How well do first-principles methods describe C3H9F5OSiTe (P21/c)?

Volume: calculated: r2SCAN+rVV10 10.86 Å³/atom | experiment: 11.71 Å³/atom (100 K, diffraction)